Formula & Space group & Theory & Formation energy [eV per atom] & observed \\
\hline
GaPt$_{5}$Sc & P4/mmm, #123 & DFT-r2SCAN & -0.85 & - \\
BF$_{4}$H$_{5}$N$_{2}$ & C2/c, #15 & r2SCAN+rVV10 & -1.53 & - \\
strontium monosilicide & Immm, #71 & DFT-r2SCAN & -0.50 & SrSi (Cmcm): formation enthalpy -103.4 kJ/mol, or -0.5358 eV/atom (powder, 298 K, Knudsen effusion mass spectrometry and weight loss) \\
Ba12CaAu6 & Im-3 & DFT-r2SCAN & -0.51 & - \\
Au$_{2}$BiIn$_{2}$ & Cmc2$_{1}$, #36 & DFT-r2SCAN & -0.14 & - \\
In$_{4}$PtSr & Pmma, #51 & DFT-r2SCAN & -0.56 & - \\
Na2ThPuSe4 & P2/m & r2SCAN+rVV10 & -1.76 & - \\
H$_{2}$Rb$_{2}$Se & C2/c, #15 & r2SCAN+rVV10 & -0.78 & - \\
Ba$_{2}$GePt$_{6}$Sn & C2/m, #12 & DFT-r2SCAN & -0.74 & - \\
La$_{2}$MnN$_{5}$Ta & Cmc2$_{1}$, #36 & DFT-r2SCAN & -1.25 & - \\
Li2UPuF8 & I-4 & r2SCAN+U & -3.77 & - \\
Rh$_{5}$TaTi$_{2}$ & Pbam, #55 & DFT-r2SCAN & -0.74 & - \\
AsBaBiNi & P4/nmm, #129 & r2SCAN+rVV10 & -0.70 & - \\
GaIr$_{5}$Ti$_{4}$ & P4/mmm, #123 & DFT-r2SCAN & -0.87 & - \\
C8H8Cl2N4Pd & P-1 & r2SCAN+rVV10 & -0.04 & - \\
NiRhVZn & P4mm, #99 & DFT-r2SCAN & -0.33 & - \\
CrFeRbS$_{3}$ & P2$_{1}$/m, #11 & DFT-r2SCAN & -1.05 & - \\
Y2Zn2In & Cmmm & DFT-r2SCAN & -0.51 & - \\
Sr3Pt2Cu4 & C2/m & DFT-r2SCAN & -0.39 & - \\
Ag$_{2}$PRbS$_{2}$Se$_{2}$ & C2, #5 & r2SCAN+rVV10 & -0.52 & - \\
PdAlPaO$_6$ & P312, No. 149 & DFT-r2SCAN & -2.56 & - \\
Nb3Rh2Ir3 & Immm & DFT-r2SCAN & -0.54 & - \\
Cl$_{6}$KNa$_{2}$Np & R3, #146 & r2SCAN+rVV10 & -2.29 & - \\
La$_{2}$Pd$_{3}$ScSn$_{4}$ & P-4m2, #115 & DFT-r2SCAN & -0.85 & - \\
Ga$_{3}$Ti$_{2}$ & P4/m, #83 & DFT-r2SCAN & -0.51 & - \\
GaNi$_{2}$SSe$_{2}$ & Cc, #9 & DFT-r2SCAN & -0.47 & - \\
Mn$_{4}$SbSe$_{8}$ & R-3m, #166 & DFT-r2SCAN & -0.61 & - \\
Cl$_{6}$TiTl$_{3}$ & P2$_{1}$/c, #14 & r2SCAN+U+rVV10 & -1.47 & - \\
B$_{5}$GeNi$_{12}$ & Immm, #71 & DFT-r2SCAN & -0.25 & - \\
PtRhSn & P6$_{3}$/mmc, #194 & DFT-r2SCAN & -0.37 & - \\
Bi$_{2}$Br$_{8}$Mn & C2/m, #12 & r2SCAN+U+rVV10 & -0.91 & - \\
AuBa$_{6}$Br$_{3}$Pt$_{2}$ & C2/m, #12 & r2SCAN+rVV10 & -1.42 & - \\